Simulation summary

Crystal & Space group & Case & Method & Result & experiment \\
\hline
ordered Ba$_{0.75}$Sr$_{0.25}$S & Pm-3m, #221 & La-for-Sr substitution (La$_{Sr}$), sublattice concentration 1/4 & PBE & a-axis length 6.344 Å; mean dopant–neighbour distance over the 6 closest atoms 3.029 Å; volume change per atom -1.003 % & - \\
BiLa$_2$ & I4/mmm, #139 & Hf-for-La substitution (Hf$_{La}$) (5-fold site), sublattice concentration 1/20 & PBE & a-axis length 4.678 Å; unit-cell parameter c 18.46 Å; mean dopant–neighbour distance over the 5 closest atoms 3.231 Å; volume change per atom -2.264 % & - \\
CuBiSeO & P4/nmm, #129 & - & PBE & a-axis length 3.955 Å; unit-cell parameter c 9.098 Å & a = 3.921, c = 8.913 Å (298 K) \\
ilmenite LN & - & Cd-for-Li substitution (Cd$_{Li}$), sublattice concentration 1/8 & PBE & a-axis length 5.276 Å; unit-cell parameter c 14.63 Å; mean dopant–neighbour distance over the 6 closest atoms 2.314 Å; volume change per atom 2.625 % & - \\
ordered Ge$_{2.5}$Si$_{0.5}$C & P3m1, #156 & - & PBEsol & a-axis length 3.587 Å; unit-cell parameter c 12.03 Å & - \\
ordered Si$_{0.125}$Ge$_{0.875}$ & Amm2, #38 & B-for-Ge substitution (B$_{Ge}$) (site 2 of 5), sublattice concentration 1/28 & PBE & a-axis length 4.006 Å; unit-cell edge length b 8.015 Å; unit-cell parameter c 11.30 Å; mean dopant–neighbour distance over the 4 closest atoms 2.156 Å; volume change per atom -3.553 % & - \\
BiSrS$_2$F & - & 2D sheet & r2SCAN & a-axis length 4.034 Å; thickness between the outermost atoms 10.88 Å & - \\
langasite-type Zn$_3$Ba$_3$P$_2$TeO$_{14}$ & - & - & PBE & a-axis length 8.626 Å; unit-cell parameter c 5.352 Å; calculated density 4.920 g/cm^3; nearest-neighbor distance averaged over all atoms 1.862 Å; average nearest-neighbor distance around P (CN = 4) 1.560 Å & a = 8.474, c = 5.282 Å (293 K, diffraction) \\